How well do first-principles methods describe Cs2Ag2TiS4 (P42/mcm)?

Lattice constant a
- calculated, PBE: 6.096 Å
- calculated, PBEsol: 5.933 Å
- calculated, PBE0: 6.095 Å
- calculated, revTPSS: 6.022 Å
- calculated, HSEsol: 5.975 Å
- calculated, HSE06: 6.098 Å
- calculated, r²SCAN0: 6.081 Å
- calculated, r2SCAN: 6.058 Å
- calculated, r²SCANh: 6.069 Å
- calculated, r²SCAN+D3: 6.005 Å
- calculated, LDA: 5.835 Å
- calculated, PBE+D3: 5.978 Å
- calculated, vdW-DF3-opt2: 5.984 Å
- calculated, revPBE+D3: 5.97 Å
- lab: 6.024 Å (153 K, X-ray diffraction)
- lab: 6.024 Å (153 K, diffraction)

Volume
- calculated, LDA: 25.24 Å³/atom
- calculated, rev-vdW-DF2: 27.28 Å³/atom
- calculated, r²SCAN0: 28.23 Å³/atom
- calculated, LAK: 29.45 Å³/atom
- calculated, HSE06: 28.65 Å³/atom
- calculated, BEEF-vdW: 29.87 Å³/atom
- calculated, PBE0: 28.58 Å³/atom
- calculated, vdW-DF2: 30.74 Å³/atom
- calculated, PBEsol: 26.58 Å³/atom
- calculated, PBE+D3: 27.06 Å³/atom
- calculated, r2SCAN: 28.13 Å³/atom
- calculated, PBE: 28.87 Å³/atom
- calculated, AM05: 27.43 Å³/atom
- calculated, BLYP: 31.59 Å³/atom
- lab: 27.35 Å³/atom (153 K, diffraction)

Band gap
- calculated, r2SCAN: 1.81 eV
- calculated, DD-RSH-CAM with spin-orbit coupling, on the r²SCAN+rVV10 structure: 3.26 eV
- calculated, PBEsol-1/2, on the r²SCAN+rVV10 structure: 2.59 eV
- calculated, PBEsol: 1.45 eV
- calculated, PBE0: 3.16 eV
- calculated, AM05: 1.53 eV
- calculated, HSE06: 2.38 eV
- calculated, LDA: 1.35 eV
- calculated, B3LYP: 2.98 eV
- calculated, B3LYP, on the r²SCAN+rVV10 structure: 2.80 eV
- calculated, PBE: 1.61 eV
- calculated, HSEsol: 2.30 eV
- calculated, RPBE: 1.77 eV
- calculated, optB88-vdW: 1.55 eV
- lab: 2.44 eV (optical gap, at an unstated temperature, from optical measurements)

Lattice constant c
- calculated, PBE0: 13.85 Å
- calculated, r2SCAN: 13.8 Å
- calculated, vdW-DF2: 13.99 Å
- calculated, r²SCAN+rVV10: 13.6 Å
- calculated, LDA: 13.34 Å
- calculated, PBEsol: 13.6 Å
- calculated, r²SCANh: 13.78 Å
- calculated, BEEF-vdW: 14.07 Å
- calculated, r²SCAN-L: 13.73 Å
- calculated, AM05: 13.82 Å
- calculated, vdW-DF-cx: 13.55 Å
- calculated, PBE: 13.98 Å
- calculated, r²SCAN0: 13.74 Å
- calculated, HSE06: 13.87 Å
- lab: 13.566 Å (153 K, X-ray diffraction)